DFT-PBEsol run on SnGeSi (space group Pmm2, #25), +0.75% uniaxial strain parallel to [001] finished: average volume per atom = 25.4 Å^3/atom
PET-OMAD-S (machine-learned potential) run on Mg2Zn3O5 (space group R-3m), -1% uniaxial strain along [11-20] finished: E_strain = 0.765 meV atom⁻¹, stress along the uniaxial loading direction (positive for tension) = -2.581 GPa
optB88-vdW run on In10Rh2ZrCa (space group Pmmm, #47) finished: DOS near E_F (about ±0.4 eV) = 0.429 states/eV per atom
rigid-ion Morse (force field) run on titania (space group P3121, #152), -0.5% uniaxial strain parallel to [11-20] finished: E_strain = 0.097 meV atom⁻¹, stress along the uniaxial loading direction (positive for tension) = -0.318 GPa
DFT-PBE run on ScNbO4 (space group P21), on the lattice of YNbO4 finished: calculated minimum vertical band gap = 2.778 eV; vs lab value: unstrained ScNbO4 (monoclinic wolframite-type, P2/c): band gap = 4.8 eV (powder, UV-vis diffuse reflectance)
PET-OMat-S (machine-learned potential) run on Nb4CN3 (space group Pm-3m, #221) finished: longitudinal wave velocity of the polycrystalline aggregate = 7.331 km/s, transverse acoustic velocity v_T in polycrystalline form = 3.775 km/s, Debye temperature from elastic constants = 563.2 K
PBE+D3(BJ) run on Ta2Ti2S5Se3 (space group Pm) finished: ΔH_f = -1.08 eV per atom
PBE+D3(BJ) run on Ga3InSe4 (space group P3m1, #156), -1.5% (0001) biaxial strain, out-of-plane dimension fixed (remark: without LO-TO splitting) finished: highest-frequency Γ mode without LO–TO splitting = 304 cm⁻¹
DFT-HSE06 run on cubic perovskite potassium tantalum oxide, -3.6% (001) biaxial strain, out-of-plane dimension fixed finished: calculated band gap = 3.23 eV; vs lab value: unstrained KTaO3 (Pm-3m): band gap = 3.5 eV (powder, diffuse reflectance)
DFT-PBE run on AgLi3O3 (space group P42/mnm, #136) finished: ρ_calc = 3.862 g/cm³, average nearest-neighbor distance = 1.950 Å, length of lattice vector a = 9.205 Å, lattice parameter c = 3.586 Å, ⟨d_NN⟩ (Ag site, 4-fold coordination) = 2.035 Å
PBE+D3(BJ) run on PtS2 (space group P-3m1) (remark: without LO-TO splitting) finished: highest-frequency Γ mode without LO–TO splitting = 330 cm⁻¹; vs lab value: PtS2 (P-3m1): highest zone-centre phonon = 343 cm⁻¹ (film, Raman)
TPSS run on molybdenum, under an applied pressure of 20 GPa finished: DOS near E_F (about ±0.2 eV) = 0.598 states/eV per atom, mean Fermi speed = 8.463 10⁵ m/s